Computed values

1. gray tin (Sn), biaxially strained by +4.5% in the (001) plane: r2SCAN mean atomic volume 37.0 Å^3/atom [measured: unstrained Sn (Fd-3m): volume 34.19 Å³/atom (diffraction)]
2. ZnSnSe$_2$ (space group No. 115): r2SCAN (remark: doubtful: so small a gap may close between the k-points) calculated VBM–CBM gap 0.06 eV
3. LiPt (space group P-6m2): r2SCAN lowest zone-center optical phonon frequency (negative if imaginary) 205.9 cm-1, basal-plane resistivity due to electron-phonon scattering at 300 K 3.212 μΩ cm, c-axis electron-phonon resistivity at 300 K 11.69 μΩ cm, electron-phonon coupling constant λ 0.204, electron mean free path (EMFP) at 300 K 26.28 nm
4. Tl$_3$Ca (space group No. 221): PBEsol C$_{44}$ 21.46 GPa, Hill-averaged Poisson ratio 0.323, v$_L$ (polycrystal) 2.473 km s⁻¹, polycrystalline transverse sound velocity 1.264 km s⁻¹, θ$_D$^el 140.8 K
5. MoHfCO (space group No. 156): PET-OMAD-S (machine-learned potential) polycrystalline shear modulus in the Voigt-Reuss-Hill approximation 98.41 GPa, modulus of elasticity (Hill average) 260.1 GPa, C$_{11}$ 407.9 GPa, C$_{12}$ 120.4 GPa, C$_{13}$ 164.9 GPa, C$_{33}$ 482.6 GPa
6. Al2AsSb (space group P-4m2), +1.5% biaxial strain in the (001) plane, other dimensions held: PBEsol average nearest-neighbor distance 2.558 angstrom, shortest As–X distance (X in the first shell) 2.527 angstrom, distance from arsenic to the furthest atom in its first coordination sphere 2.527 angstrom
7. MoWC (space group No. 156): PW91 average DOS within approximately ±0.2 eV of the Fermi level 0.466 states/eV per atom, average electron speed at the Fermi level 6.556 10⁵ m/s
8. wurtzite BP, +2% biaxial strain parallel to (0001), zero out-of-plane strain: PBEsol average nearest-neighbor distance 1.982 angstrom, shortest B–X distance (X in the first shell) 1.982 angstrom, distance from boron to the furthest atom in its first coordination sphere 1.984 angstrom
9. AlSc$_2$N$_3$ (space group No. 71): PBEsol θ$_D$^el 924.7 K
10. L12 Ag$_3$Au: PBEsol average nearest-neighbor distance 2.868 angstrom, lattice parameter a 4.056 angstrom, avg. NN distance at the Ag site (12 neighbors) 2.868 angstrom
11. B4 ZnO, ε_[0001] = +0.75%, uniaxial: PBEsol mean atomic volume 11.8 Å^3/atom [measured: unstrained ZnO (P63mc): volume 11.90 Å³/atom (293 K, diffraction)]
12. TiSi$_2$C$_3$ (space group No. 119): PBEsol (remark: doubtful) electron effective mass m* 0.30 m0
13. CsBr (space group No. 221), same cell size and shape as CsCl: PET-OMAD-S (machine-learned potential) bulk elastic modulus 29 GPa [measured: unstrained CsBr (phase not stated): bulk modulus 15.8 GPa (298 K, adiabatic, from single-crystal elastic constants, ultrasonic)]
14. Li2PtAl (space group F-43m): LDA (remark: without LO-TO splitting) maximum zone-center phonon frequency (no LO-TO splitting) 454 cm-1
15. ordered Mg$_{0.5}$Zn$_{0.5}$O (space group No. 187), -3% biaxial strain parallel to (0001), zero out-of-plane strain: PBEsol calculated E$_g$ (direct) 2.091 eV [measured: Mg0.5Zn0.5O (alloy, P63mc): band gap 4.5 eV (film)]
16. ScAs (space group No. 225), same cell size and shape as ScS: PBE average DOS within approximately ±0.2 eV of the Fermi level 0.134 states/eV per atom, polycrystalline shear modulus in the Voigt-Reuss-Hill approximation 71.85 GPa, modulus of elasticity (Hill average) 185.9 GPa, C$_{11}$ 355.1 GPa, C$_{12}$ 48.12 GPa, C$_{44}$ 40.84 GPa